Ta9Ir8AuGa2Ge7 (space group P3m1) | hybrid DFT (HSE06) | calculated band gap: 1.3 eV
Hf2ON2 (space group P1) | hybrid DFT (HSE06) | calculated band gap: 3.1 eV
In6S7 (space group P21/m) | DFT (r2SCAN) | calculated band gap: 0.5 eV [measured: band gap 0.64 eV (single crystal, electrical conductivity and Hall coefficient against temperature)]
Sr2MgTeO6 (space group R-3) | G0W0 with spin-orbit coupling | calculated band gap: 5.6 eV
S2 Sn1 Te1 Tl2 (space group Cmcm) | r2SCAN+rVV10 | calculated band gap: 0.9 eV
β-lead tellurite | DFT (r2SCAN) | calculated band gap: 3.2 eV
samarium(III) telluride (space group Pnma) | HSE06+D3 (remark: 4f levels left out) | calculated band gap: 0.2 eV [measured: band gap 0.7 eV]
Al1 K1 O8 V3 (space group Cm) | r2SCAN+U | calculated band gap: 1.0 eV